DFT results

Crystal	Symmetry	Case	experiment	Functional	Remark	Result
zirconium silicate	I$\bar{4}$m2, No. 119	-	-	MACE-MPA-0+D3(BJ) (machine-learned potential)	-	lowest optical phonon frequency at Γ (imaginary shown as negative) 115.5 cm^-1
ordered Ga$_{0.5}$Al$_{0.5}$N	P3m1, No. 156	+1% uniaxial strain along [0001]	-	PBEsol	-	average lateral strain -0.187 %
SrAg2Ga	R-3m	-	-	rSCAN	-	calculated electronic band gap 0.00 eV
SnGeTe2	Pmn21	-1.5% biaxial strain in the (010) plane	-	rVV10	-	strain energy 3.489 meV per atom; average of the two in-plane principal stresses (tension taken as positive) -1.138 GPa
Cd$_{3}$MnTe$_{4}$	Pmm2, No. 25	+3% biaxial strain in the (001) plane	-	LDA	-	hole eff. mass (directional harmonic avg.) 0.233 m0; maximum local spin moment 4.354 Bohr magnetons
indium fluoride	Pm$\bar{3}$m, No. 221	-	-	PBE+D3(BJ)	doubtful: it includes the strain energy of another functional's geometry	relative energy E$_{rel}$ (reference: R$\bar{3}$c structure) 23.57 meV per atom
Bi2O3	P-3m1	-	-	revTPSS	-	hole eff. mass (directional harmonic avg.) 1.002 m0
Ca$_{2}$TiSnO$_{6}$	P4/mmm, No. 123	on the lattice of Sr2TiSnO6	-	PBE	-	calculated minimum direct band gap 2.420 eV
Cr$_{2}$SeO$_{4}$F$_{2}$	C2/c, No. 15	-	-	PBE+U	-	total magnetic moment per atom 0.00 μB per atom
ordered W$_{0.5}$Mo$_{0.5}$S$_{2}$	P$\bar{6}$m2, No. 187	-	-	PBE	-	conduction-band effective mass 0.56 m0
InCrO$_{3}$	Pna2$_{1}$, No. 33	spins alternating (001) planes	InCrO3 (Pnma): ordered moment 2.5 μB (for Cr, 1.5 K, neutron powder diffraction)	PBE	-	maximum local spin moment 2.378 Bohr magnetons; energy difference ΔE relative to the ferromagnetically initialised solution 2.71 meV per Cr atom
Zr$_{3}$W$_{3}$Al$_{2}$C$_{4}$	P$\bar{3}$m1, No. 164	-	-	PET-OMat-S (machine-learned potential)	-	C$_{44}$ 133.2 GPa